DFT results

WSnS4 (#187); HSE06 (remark: doubtful: the step to a band edge, which was taken from another method's bands, may not hold here); calculated smallest valence-to-conduction band gap at the same k-point: 1.732 eV
ordered Zr0.75Ti0.25O2 (#121), (001) in-plane biaxial strain of +0.75%; rigid-ion Morse (force field); cell volume per atom: 11 Å³ per atom
HfZr2TiO8 (#6), (100) in-plane biaxial strain of -1.5%; PBEsol; cell volume per atom: 11 Å³ per atom
In2Al3As5 (C2), -1% biaxial strain in the (001) plane; PBE; lattice parameter a: 13.04 Å; lattice parameter b: 5.846 Å; length of lattice vector c: 9.279 Å; crystal density: 4.488 g/cm3; average nearest-neighbour interatomic distance: 2.507 Å; smallest first-neighbour distance of aluminum: 2.468 Å
hcp Nb (P63/mmc); PBE; cell volume per atom: 19 Å³ per atom; vs measured: Nb (Im-3m): volume 18.56 Å³/atom (diffraction)
B3 hafnium nitride; revPBE (remark: doubtful); average Fermi velocity: 7.594 10⁵ m/s
PdCd3 (Pm-3m), -1.5% uniaxial strain along [001]; PW91; density of states within about 0.2 eV of the Fermi energy: 0.315 states/eV per atom; average Fermi velocity: 11.74 10⁵ m/s; E(ε) − E(0): 0.597 meV atom⁻¹; uniaxial stress (tension positive): -0.567 GPa
hafnium carbide (HfC) (#194); LDA (remark: doubtful: it includes the strain energy of another functional's geometry); ΔHf: -0.7 eV atom⁻¹; vs measured: HfC (cubic, Fm-3m): formation enthalpy -218.8 kJ/mol, or -1.134 eV/atom (298 K)
Al7As4Sb3 (#160); optB88-vdW; calculated Eg: 0.5 eV; vs measured: Al7As4Sb3 (alloy, F-43m): band gap 1.64 eV (film, photocurrent spectrum)
LiVOS (P3m1); LDA; average Fermi velocity: 2.488 10⁵ m/s
Ga6Se7 (#11); PET-OMAD-S (machine-learned potential) (remark: doubtful: it relaxed to a cell whose proportions differ from the given one's by over 8%); ΔHf: -0.4 eV atom⁻¹
Nb4Pd3P8 (#115), external pressure of 12 GPa; PBE; ΔV/V0: -6.281 %
ordered Sn0.25Ge0.75O2 (#71), uniaxial [010] strain of -0.8%; PBEsol; d_max from O to its first coordination shell: 2.028 Å; mean transverse normal strain: 0.114 %
MoSbS3 (#156); PBE (remark: doubtful: it includes the strain energy of another functional's geometry); ΔHf: -0.1 eV atom⁻¹
ordered In0.4Ga0.6As (#119), uniaxial [110] strain of +1.5%; MACE-MPA-0 (machine-learned potential) (remark: without LO-TO splitting); ω_max(Γ): 242 cm⁻¹; vs measured: unstrained In0.4Ga0.6As (alloy, F-43m): highest zone-centre phonon 260 cm⁻¹ (far-infrared reflectivity)
IrAgCuIn (Pmmm); r2SCAN; d_max from Ir to its first coordination shell: 2.864 Å
CuInW2O8 (#3); PET-OMAD-S+D3(BJ) (machine-learned potential) (remark: without LO-TO splitting); ω_max(Γ): 851 cm⁻¹
AlBAs2 (#160), under uniaxial strain of +3.6% in the [1-100] direction, other dimensions fixed; PBE; E(ε) − E(0): 10.92 meV atom⁻¹; uniaxial stress (tension positive): 4.994 GPa
ordered NiSi0.25Ge0.75 (#6); PET-OMat-S (machine-learned potential); ΔHf: -0.3 eV atom⁻¹
YAl2InN4 (#10); PBEsol; cell volume per atom: 11 Å³ per atom
ordered Sn0.125Si0.375Ge0.5 (#38), uniaxial [010] strain of -1.2%; PBEsol; d_max from Ge to its first coordination shell: 2.570 Å; mean transverse normal strain: 0.271 %
PbGe2SiO8 (#65), cell parameters taken from SnGe2SiO8; PBEsol (remark: without LO-TO splitting); ω_max(Γ): 864 cm⁻¹
CsCl-type rubidium bromide, uniaxial [110] strain of +0.75%; PBEsol (remark: doubtful); reciprocal of the direction-averaged inverse hole effective mass: 1.097 m_e
ordered In0.25Al0.75Sb (#38), under uniaxial strain of +2% in the [001] direction, other dimensions fixed; GLLB-SC; calculated smallest valence-to-conduction band gap at the same k-point: 1.180 eV